Calculated properties

DFT (LDA) predicts that a neutral Cl vacancy (site 3 of 3) in TaCl4 (space group C2/m) (40-atom cell) (remark: doubtful: the moment doesn't fit the electron count, so bands are partly filled on this k-mesh) has a computed maximum bandgap in the neighbourhood of the Fermi energy of 0.974 eV and a computed HOMO-LUMO gap of 0.021 eV. HSE06+D3(BJ) gives AsHf2S7TiZr (space group P1) (far pair) a computed maximum bandgap in the neighbourhood of the Fermi energy of 0.662 eV and a computed HOMO-LUMO gap of 0.000 eV. r2SCAN+D3(BJ) predicts that a neutral Ti-on-Zr antisite (site 2 of 2) in Se10Sn2TiZr2 (space group P3m1) (45-atom cell) has a computed maximum bandgap in the neighbourhood of the Fermi energy of 0.339 eV and a computed HOMO-LUMO gap of 0.339 eV. DFT-HSE06 gives a neutral Ga-on-Al antisite in ordered Ga0.2Al0.8Sb (space group I-4) (30-atom cell) a computed maximum bandgap in the neighbourhood of the Fermi energy of 1.623 eV and a computed HOMO-LUMO gap of 1.623 eV. Experimentally, Ga0.2Al0.8Sb (alloy, F-43m) has a band gap of 1.49 eV (300 K, cast ingot, p-type 8.6e17 to 2.8e18 cm-3, optical). optB88-vdW gives a neutral In-on-Al antisite (site 2 of 4) in ordered In0.375Ga0.125Al0.5As (space group Pm) (32-atom cell) a computed maximum bandgap in the neighbourhood of the Fermi energy of 0.724 eV and a computed HOMO-LUMO gap of 0.724 eV. DFT-HSE06 gives a vanadium atom occupying a Zr lattice site in Na2O6TeZr (space group R-3) (1 in 4) (remark: doubtful) a computed maximum bandgap in the neighbourhood of the Fermi energy of 2.787 eV. DFT-HSE06 gives a Sb atom occupying a Se lattice site (site 2 of 2) in a sheet of ordered MoS1.25Se0.5Te0.25 (1 in 8) (remark: doubtful) a computed maximum bandgap in the neighbourhood of the Fermi energy of 1.268 eV. DFT-PBEsol gives Al substituting for Si in ZnTiSiO5 (space group Cc) (1 in 4) a computed maximum bandgap in the neighbourhood of the Fermi energy of 3.070 eV and a computed HOMO-LUMO gap of 0.000 eV. r2SCANh gives an As atom occupying an O lattice site (site 3 of 3) in FInMoO4 (space group C2/m) (1 in 16) a computed maximum bandgap in the neighbourhood of the Fermi energy of 2.128 eV, a computed HOMO-LUMO gap of 2.128 eV, a net μ_spin per cell of 1 Bohr magnetons and a maximum site-projected spin moment of 0.377 Bohr magnetons. r2SCAN+D3(BJ)-ATM predicts that Se substituting for Zn in ZnGeO3 (space group Pnma) (1 in 8) has a computed maximum bandgap in the neighbourhood of the Fermi energy of 1.780 eV and a computed HOMO-LUMO gap of 0.636 eV. r2SCAN+SOC gives a neutral Sr-on-Ac antisite in Ac2H4S2Sr (space group I4/mmm) (45-atom cell) a computed maximum bandgap in the neighbourhood of the Fermi energy of 1.774 eV and a computed HOMO-LUMO gap of 0.000 eV. DFT-HSE06 predicts that a Ga atom occupying a Zn lattice site in chalcopyrite-type GeP2Zn (1 in 10) has a computed maximum bandgap in the neighbourhood of the Fermi energy of 1.883 eV and a computed HOMO-LUMO gap of 0.000 eV. Experiment gives undoped GeP2Zn (chalcopyrite, I-42d) a band gap of 2.2 eV (0 K, direct). DD-RSH-CAM gives a P atom occupying a Se lattice site in Hf2S4Se2Sn (space group P-3m1) (1 in 8) (remark: doubtful) a computed maximum bandgap in the neighbourhood of the Fermi energy of 0.497 eV, a net μ_spin per cell of 1 Bohr magnetons and a maximum site-projected spin moment of 0.208 Bohr magnetons. DFT-HSE06 gives Al11Ca8NiO26 (space group P-4) a computed maximum bandgap in the neighbourhood of the Fermi energy of 3.872 eV, a computed HOMO-LUMO gap of 3.872 eV and a maximum site-projected spin moment of 2.089 Bohr magnetons. DFT-HSE06 gives CaGeMg (space group P31m) a computed maximum bandgap in the neighbourhood of the Fermi energy of 0.262 eV and a computed HOMO-LUMO gap of 0.262 eV. TPSS predicts that an Ir atom occupying a Ga lattice site in GaS (space group R-3m) (1 in 14) has a computed maximum bandgap in the neighbourhood of the Fermi energy of 0.465 eV and a computed HOMO-LUMO gap of 0.465 eV. Experiment gives GaS (3-layer polytype, R-3m) a band gap of 2.55 eV (film, room-temperature photoluminescence). DFT-PBEsol gives Ag substituting for Hg in Mg3HgSe4 (space group Pmn21) (1 in 4) (remark: doubtful: the moment doesn't fit the electron count, so bands are partly filled on this k-mesh) a computed maximum bandgap in the neighbourhood of the Fermi energy of 1.455 eV and a computed HOMO-LUMO gap of 0.000 eV. DFT-HSE06 predicts that an In atom occupying a Cd lattice site in ordered Mg0.25Cd0.25Zn0.5O (space group P2/m) (1 in 4) has a computed maximum bandgap in the neighbourhood of the Fermi energy of 1.896 eV and a computed HOMO-LUMO gap of 0.000 eV. DFT-HSE06 gives C substituting for N in Zr2N2S (space group P-3m1) (1 in 12) (remark: doubtful: the k-mesh, or the interpolation on it, may be too coarse) a computed maximum bandgap in the neighbourhood of the Fermi energy of 0.963 eV. In the lab, Zr2N2S (P63/mmc) shows an optical gap of 2.9 eV (film, nanostructure, 99 nm, ellipsometry). DFT-HSE06 predicts that the neutral O interstitial in GaIn2P3 (space group Pmn21) (24-atom cell) has a computed maximum bandgap in the neighbourhood of the Fermi energy of 1.664 eV and a computed HOMO-LUMO gap of 1.664 eV. DFT-HSE06 gives a neutral Y-on-Na antisite (site 2 of 2) in KNa2YCl6 (space group R3) (30-atom cell) a computed maximum bandgap in the neighbourhood of the Fermi energy of 5.476 eV and a computed HOMO-LUMO gap of 0.557 eV. DFT-HSE06 predicts that Bi substituting for Sb (site 2 of 4) in Al8As3Sb5 (space group Pm) (1 in 20) has a computed maximum bandgap in the neighbourhood of the Fermi energy of 1.359 eV and a computed HOMO-LUMO gap of 1.359 eV. MS-B86bl gives an Ir atom occupying a Si lattice site in chalcopyrite As2CdSi (1 in 8) a computed maximum bandgap in the neighbourhood of the Fermi energy of 0.231 eV and a computed HOMO-LUMO gap of 0.000 eV. Measurements on undoped As2CdSi (I-42d) find a band gap of 1.6 eV. DFT-HSE06 predicts that a neutral vacancy on the As sublattice (site 1 of 2) in ordered Rb0.5K0.5PbAs (space group P3m1) (24-atom cell) has a computed maximum bandgap in the neighbourhood of the Fermi energy of 0.413 eV and a computed HOMO-LUMO gap of 0.000 eV. TASK gives AlBiO3 (space group P4mm) a computed maximum bandgap in the neighbourhood of the Fermi energy of 3.181 eV and a computed HOMO-LUMO gap of 3.181 eV. DFT-HSE06 predicts that a Mg atom occupying a Ga lattice site in GaO4ScZn (space group Imma) (1 in 4) has a computed maximum bandgap in the neighbourhood of the Fermi energy of 4.584 eV and a computed HOMO-LUMO gap of 0.000 eV. DFT (LDA) predicts that a Ga atom occupying an In lattice site in BiInO4 (space group P2/c) (1 in 4) has a computed maximum bandgap in the neighbourhood of the Fermi energy of 1.514 eV and a computed HOMO-LUMO gap of 0.000 eV. BEEF-vdW gives a neutral vacancy on the P sublattice (site 1 of 2) in ordered InP0.75As0.25 (space group P-4m2) (32-atom cell) a computed maximum bandgap in the neighbourhood of the Fermi energy of 0.379 eV and a computed HOMO-LUMO gap of 0.000 eV. DD-r2SCANH+SOC gives Cs2LiRhCl6 (space group P-3m1) a computed maximum bandgap in the neighbourhood of the Fermi energy of 5.473 eV and a computed HOMO-LUMO gap of 5.473 eV. PBEsol+D3(BJ) gives a neutral S-on-Si antisite in Cs2S3Si (space group C2/m) (36-atom cell) a computed maximum bandgap in the neighbourhood of the Fermi energy of 1.774 eV and a computed HOMO-LUMO gap of 0.923 eV. PBEsol+D3(BJ) predicts that a La atom occupying a Sr lattice site in Na2O2Sr (space group P-3m1) (1 in 6) has a computed maximum bandgap in the neighbourhood of the Fermi energy of 2.260 eV and a computed HOMO-LUMO gap of 0.000 eV. r2SCAN+D3(BJ)-ATM gives ordered Ga0.2Al0.8P0.8As0.2 (space group R3m) a computed maximum bandgap in the neighbourhood of the Fermi energy of 1.713 eV and a computed HOMO-LUMO gap of 1.713 eV.